C2H12B2N2 (No. 14) was studied in DFT (LDA), where its mean atomic volume equals 6.5 A^3/atom. Experimentally, C2H12B2N2 (P21/c) has a volume of 7.55 Å³/atom (100 K, diffraction).

Within hybrid DFT (HSE06), Fe4N3 (No. 139) (FM) is found to have a theoretical VBM–CBM gap of 0.00 eV.

Co4Ge4Nb3 (No. 71) was studied in PET-OMat-S (machine-learned potential), where its min. optical phonon freq. at Γ (imag. as negative) equals 50.24 cm⁻¹.

AlMo2Rh (No. 123) was studied in MACE-MPA-0 (machine-learned potential), where its K0 equals 234 GPa.

HgPb2Se4Zn (No. 6) was studied in DFT (LDA), where its theoretical VBM–CBM gap equals 0.87 eV.

AgAlSe2 (No. 156) was studied in DD-r²SCANH, where its theoretical smallest valence-to-conduction band gap at the same k-point equals 2.136 eV. In the lab, AgAlSe2 (chalcopyrite, I-42d) shows a band gap of 2.55 eV.

Within DFT (r2SCAN), GaLi2MnSe4 (No. 10) (constrained to the Li2ScMnSe4 lattice) is found to have a mean nearest-neighbour distance of 2.649 Å and an average Ga-site bond length (6 nearest neighbors) of 2.619 Å.

Within SevenNet-l3i5 (machine-learned potential), Lu6N2O3 (No. 12) is found to have a mean atomic volume of 14.2 A^3/atom.

In4B2N3As3 (P3m1) was studied in DFT (r2SCAN), where its near-Fermi-level density of states (DOS, window half-width ≈ 0.4 eV) equals 0.231 states/eV per atom.

Within DFT (LDA), BaCaO6Ti2 (No. 99) (remark: doubtful: it includes the strain energy of another functional's geometry) is found to have a ΔEf of -3.49 eV atom⁻¹.

Within rev-vdW-DF2, HfZrCu2Ga2 (P-6m2) (P-6m2 order with 25% unlike pairs) (remark: doubtful: it includes the strain energy of another functional's geometry) is found to have a ΔEf of -0.43 eV atom⁻¹.

Within DFT (LDA), C18H4Cl4As4S4 (No. 2) (external pressure of 2 GPa) is found to have a mean atomic volume of 13.3 A^3/atom.

CaS3Zn2 (No. 12) was studied in HSE12 (remark: doubtful), where its electron band mass equals 0.46 mₑ.

MgVO3 (Cmcm) (-3% biaxial strain in the (010) plane) was studied in LDA+U, where its electron band mass equals 2.18 mₑ.

Within DFT (PBEsol), BaCa3Ge4O12 (No. 6) (-3.6% isotropic strain within the (100) plane) is found to have a mean atomic volume of 10.3 A^3/atom.

Ag6InSn2 (C2/m) was studied in rMS-RPBEl, where its near-Fermi-level density of states (DOS, window half-width ≈ 0.2 eV) equals 0.338 states/eV per atom.

Within PET-OMat-S (machine-learned potential), Fe5Pb (P4/mmm) is found to have an isotropic shear modulus μ (Hill approximation) of 27.23 GPa, a polycrystalline Young's modulus (Hill) of 75.03 GPa, a c11 of 147.6 GPa, a c12 of 83.10 GPa, a c13 of 88.95 GPa and a c33 of 110.9 GPa.

PdCu3Au (Cm) (at 4 GPa) was studied in DFT (PBEsol), where its near-Fermi-level density of states (DOS, window half-width ≈ 0.2 eV) equals 0.322 states/eV per atom.

Within DFT (PBEsol), Al2CoCuRu2Ti2 (No. 115) (P-4m2 atomic arrangement with 67% mixed pairs) is found to have a near-Fermi-level density of states (DOS, window half-width ≈ 0.4 eV) of 0.406 states/eV per atom and an E − E(P-4m2 order, 100% unlike pairs) of -24.94 meV atom⁻¹.

Ba3Ge2Si2 (No. 71) (+2.25% isotropic strain within the (001) plane) was studied in DFT (r2SCAN), where its lattice parameter a equals 4.286 Å, its cell length b equals 5.207 Å, its lattice parameter c equals 19.05 Å, its density equals 4.792 g/cm3, its mean nearest-neighbour distance equals 2.904 Å and its shortest center-to-vertex distance in the Ge coordination polyhedron equals 2.524 Å.

Cl2O2S (No. 43) (external pressure of 4 GPa) was studied in HLE17 (remark: doubtful), where its electron band mass equals 1.79 mₑ.

Ni5Ti (No. 194) was studied in optB86b-vdW (remark: doubtful: it includes the strain energy of another functional's geometry), where its ΔE relative to Cmmm equals 119.9 meV atom⁻¹.

Within DFT (PBEsol), K2NiF4-type Ca2SiO4 (I4/mmm) (at 16 GPa) is found to have an electron band mass of 0.57 mₑ.

MgSe4TeZn4 (No. 160) (constrained to the CdZn4Se4Te lattice) was studied in DFT (r2SCAN), where its mean nearest-neighbour distance equals 2.502 Å and its average Mg-site bond length (4 nearest neighbors) equals 2.662 Å.

Within GFN1-xTB (tight binding), Ir7Sn (No. 225) is found to have a mean atomic volume of 14.9 A^3/atom.

C8H4N2Se2 (No. 14) (external pressure of 0.5 GPa) was studied in rVV10, where its min. optical phonon freq. at Γ (imag. as negative) equals 35.55 cm⁻¹.

Al2Au3GaTi3Zn3 (No. 2) (P-1 atomic arrangement with 67% mixed pairs) was studied in BEEF-vdW, where its theoretical VBM–CBM gap equals 0.00 eV.

Within DFT (PBEsol), InNbO4 (No. 13) (-2% isotropic strain within the (001) plane) is found to have a mean atomic volume of 11.8 A^3/atom. Measurements on unstrained InNbO4 (P2/c) find a volume of 11.96 Å³/atom (diffraction).

Au3Ga (No. 71) was studied in DFT (PBEsol) (remark: doubtful), where its cell length b equals 4.205 Å.

Hf2S5TaTe (No. 156) (+1.6% isotropic strain within the (0001) plane) was studied in optB86b-vdW, where its near-Fermi-level density of states (DOS, window half-width ≈ 0.2 eV) equals 0.393 states/eV per atom.

Within r²SCAN+rVV10, AsINi2 (No. 160) (external pressure of 1 GPa) is found to have a mean atomic volume of 19.6 A^3/atom.

Within rev-vdW-DF2, InScSe3 (No. 160) (constrained to the YInSe3 lattice) is found to have a K0 of 20 GPa.